When YRhPb (P4/nmm) is calculated with HSE03, the volume is 23.1 Å^3/atom.

When GaAl2P3 (I-4m2) is calculated with MACE-MPA-0+D3(BJ) (machine-learned potential), the volume is 20.2 Å^3/atom.

We ran AM05 on AgLa2 (P4/mmm) and found that its volume is 29.2 Å^3/atom.

We ran LDA on AgCo2Al3 (P4/mmm) and found that its volume is 12.5 Å^3/atom.

When Ba2Sr2Ag4Sb3As (Cm) is calculated with HSE, the volume is 29.3 Å^3/atom.

When Y2C electride is calculated with MS0, the volume is 23.2 Å^3/atom. When Y2C (R-3m) is measured, the volume is 22.71 Å³/atom (diffraction).

When Ti2N (P6_3/mmc) is calculated with TM, the volume is 12.5 Å^3/atom. In the lab, Ti2N (I41/amd) shows a volume of 12.58 Å³/atom (diffraction).

We ran HSE12s on rock-salt GaP (Fm-3m) and found that its volume is 16.7 Å^3/atom. In the lab, GaP (F-43m) shows a volume of 20.24 Å³/atom (diffraction).